DFT results

[PET-MAD-S 1.6 (machine-learned potential)] Cu2Zn (space group Cmcm): mean atomic volume = 12.1 A^3/atom
[PET-OMAD-S (machine-learned potential)] cubic Nb₃InN₄ (space group Pm3̄m): mean atomic volume = 11.0 A^3/atom
[SevenNet-l3i5 (machine-learned potential)] hexagonal AuZn (space group P6₃/mmc): mean atomic volume = 19.3 A^3/atom; vs experiment: AuZn (Pm-3m): volume 16.23 Å³/atom (diffraction)
[PBEsol] orthorhombic Mn₂GaB (space group Pmn2₁): mean atomic volume = 11.0 A^3/atom
[SevenNet-0 (machine-learned potential)] rutile MgF2 (space group P42/mnm): mean atomic volume = 11.3 A^3/atom; vs experiment: volume 10.73 Å³/atom (diffraction)
[MACE-MPA-0 (machine-learned potential)] Ti6BSi2 (space group P-62m): mean atomic volume = 14.6 A^3/atom; vs experiment: volume 14.86 Å³/atom (diffraction)
[PBEsol] monoclinic Ge₂Bi₂Te₅ (space group Cm): mean atomic volume = 31.3 A^3/atom
[PBE] tetragonal MgGeAs₂ (space group I4̄2d): mean atomic volume = 25.5 A^3/atom
[RPBE] Si: mean atomic volume = 20.8 A^3/atom; vs experiment: volume 20.02 Å³/atom (diffraction)
[r2SCAN] rhombohedral Ag (space group R3̄m): mean atomic volume = 17.3 A^3/atom; vs experiment: Ag (Fm-3m): volume 17.05 Å³/atom (293 K, diffraction)
[PET-OMat-S (machine-learned potential)] monoclinic WTiNbVO₈ (space group Pm): mean atomic volume = 11.6 A^3/atom
[SevenNet-l3i5 (machine-learned potential)] monoclinic ordered Si₀.₅Ge₂.₅N₄ (space group Pm): mean atomic volume = 12.3 A^3/atom